First-principles data

Task: estimate the PET-OMat-S+D3(BJ) (machine-learned potential) result for GeSi₂O₆ [C222] (+2% uniaxial strain along [100], other dimensions held).
Answer: E_strained − E_unstrained 3.451 meV/atom and axial stress under uniaxial loading (tensile positive) 3.728 GPa

Task: estimate the BLYP result for HfVSiGe [Pmm2].
Answer: formation enthalpy -0.06 eV atom⁻¹

Q: What does DFT (LDA) give for rocksalt InAs [Fm-3m] (+1.6% biaxial strain in the (111) plane) (remark: without LO-TO splitting)?
A: The highest optical phonon frequency at Γ is 123 cm⁻¹.
When unstrained InAs (F-43m) is measured, the highest zone-centre phonon is 215 cm⁻¹ (polycrystal, far-infrared reflectivity).

Task: estimate the DFT-PBEsol result for B2 NiAl (-1.5% biaxial strain in the (001) plane) (remark: doubtful).
Answer: E_strained − E_unstrained 1.905 meV/atom

Task: estimate the DFT-PBE result for Zn₅SSe₂Te₂ [R3m] (-1.2% uniaxial strain along [11-20]) (remark: doubtful: the differences between the cells may be largely numerical noise or rounding).
Answer: hole effective mass mh* harmonically averaged over directions 0.193 m_0

Task: estimate the SevenNet-0 (machine-learned potential) result for ZnNiFe4O8 [R3m].
Answer: atomic volume 11.0 Å3/atom

Task: estimate the DFT-PBE result for B2 MnZn (-3.6% biaxial strain in the (001) plane, other dimensions held).
Answer: avg. NN distance rNN 2.558 Å, shortest bond length from Zn to its first coordination sphere 2.558 Å and longest Zn–neighbour distance in the first coordination sphere 2.558 Å

Q: What does rev-vdW-DF2 give for PbBrI [R3m] (+2.4% biaxial strain in the (0001) plane, other dimensions held)?
A: The avg. NN distance rNN is 3.148 Å, the shortest bond length from Br to its first coordination sphere is 3.091 Å and the longest Br–neighbour distance in the first coordination sphere is 3.091 Å.

Task: estimate the PBE+D3(BJ) result for PbSn₉ [C2] (remark: doubtful: it includes the strain energy of another functional's geometry).
Answer: formation enthalpy -0.03 eV atom⁻¹

Task: estimate the PBEsol+D3 result for In₄Se₃S [P-3m1] (P-3m1 order with 0% unlike pairs) (remark: doubtful: it includes the strain energy of another functional's geometry).
Answer: total-energy difference E − E(ordered P3m1) -0.344 meV/atom

Q: What does DFT-r2SCAN give for Li₂CuIn [Fm-3m]?
A: The formation enthalpy is -0.14 eV atom⁻¹.

Task: estimate the DFT (LDA) result for a sheet of MoSe2 (-1% biaxial strain in its plane).
Answer: ionization energy 5.53 eV

Task: estimate the rSCAN result for a two-dimensional crystal of CdO (remark: doubtful).
Answer: ionization energy 4.22 eV

Q: What does DFT-PBEsol give for Cd₇ZnTe₈ [P3m1]?
A: The CBM effective mass is 0.06 m_0.

Q: What does DFT (LDA) give for CsPbF₃ [I4/mcm] (remark: doubtful: it includes the strain energy of another functional's geometry)?
A: The relative total energy (Pm-3m phase taken as zero) is -10.77 meV/atom.

Q: What does rev-vdW-DF2 give for WMo₃O₁₂ [Pm] (+1.5% biaxial strain in the (001) plane)?
A: The longest W–neighbour distance in the first coordination sphere is 2.134 Å and the relative change in the (001) interplanar spacing is -2.200 %.